Within DFT (PBE), ZnAlInSe4 (I-4) is found to have a volume of 26.5 Å³/atom.
TaGe2 (P6222) was studied in DFT (PBEsol), where its volume equals 15.8 Å³/atom. When it is measured, the volume is 15.79 Å³/atom (diffraction).